Calculated properties

compound  space group  case  experiment  functional  remark  result
Ti5Al11  I-4m2  -  -  r2SCAN meta-GGA  -  D_calc 3.56 g/cm3; decomposition energy (negative if stable) 9 meV per atom; E_coh 4.39 eV atom⁻¹; density of states at the Fermi energy 0.35 per eV per atom
CaNd5Mg3  P63/mcm  (11-22) surface  -  r2SCAN meta-GGA  -  electron work function 3.1 eV
Y3NTe3  P21/c  -  -  r²SCANh  -  magnetic moment per atom 0.0 μB/atom
SrCu₉Si₂  I4₁/amd, No. 141  -  -  r2SCAN meta-GGA  -  shear modulus 48 GPa; tensile modulus 128 GPa
BaAg₂Te₂  Pnma, No. 62  -  -  r²SCAN, harmonic  -  softest optical mode frequency at the Γ point (r2SCAN, negative for an unstable mode) 7 cm⁻¹; r2SCAN maximum zone-center phonon frequency without the nonanalytic correction 143 cm⁻¹; lowest phonon frequency at cell-doubling wave vectors from r2SCAN (negative values denote imaginary modes) 1 cm⁻¹; highest r2SCAN phonon frequency 143 cm⁻¹
MnFe₄Si₃  Amm2, No. 38  (011)-oriented surface  -  r2SCAN meta-GGA  -  surface energy σ 2.1 J/m²
Sn₃S₄  C2/m, No. 12  (001)-oriented surface  -  the study of adsorption in HSE06 (starting from r²SCAN+rVV10's structures)  -  CO adsorption energy (HSE06) -0.10 eV
AgCuCdSiS₄  I4̄, No. 82  (103)-oriented surface  -  r²SCAN+rVV10  -  surface energy σ 0.6 J/m²
CeCuGeH  P3̄m1, No. 164  (011̄2)-oriented surface  -  RPBE  on (01−12), next to Ce and Ge  E_a(H₂(g) dissociative adsorption, RPBE) 0.399 eV; H₂ dissociation TS energy (RPBE) 0.40 eV; E_ads(dissociated H₂, adjacent fragments, RPBE) 0.12 eV
ordered Mg₀.₄Cd₀.₆Se  Cmc2₁, No. 36  -  -  HSE06 hybrid DFT  -  calculated smallest direct band-gap energy E_g,dir 2.41 eV
SiO2  Fd-3m  -  volume 15.04 Å³/atom (diffraction)  r2SCAN meta-GGA  -  mean atomic volume 17 Å³/atom
ThSnSe  P4/nmm, No. 129  spin-paired calculation  -  r²SCAN+rVV10  -  D_calc 9.03 g/cm3; E_coh 5.61 eV atom⁻¹; density of states at the Fermi energy 0.223 per eV per atom
Mn₃Pt₅  Cmmm, No. 65  -  -  r2SCAN meta-GGA  -  shear modulus 90 GPa; tensile modulus 236 GPa
BeRe2O8  P-4m2  no spin  -  r2SCAN meta-GGA  -  D_calc 3.07 g/cm3; E_coh 5.65 eV atom⁻¹
La₃Pd₃Al  Cmcm, No. 63  (021)-oriented surface  -  r2SCAN meta-GGA  -  electron work function 2.7 eV
Ho₂Ni₃Ir  R3̄m, No. 166  (022̄1)-oriented surface  -  RPA, on RPBE's structures  -  RPA adsorption energy of CO -2.01 eV